DFT results

| compound | symmetry | case | measured | method | volume [Å³ per atom] |
|---|---|---|---|---|---|
| Cs2In2Br3F3 | R3m | +2.4% biaxial strain in the (0001) plane | - | PET-OMat-S (machine-learned potential) | 31.3 |
| rutile HfO2 | - | - | HfO2 (P21/c): volume = 11.53 Å³/atom (diffraction) | WC | 12.4 |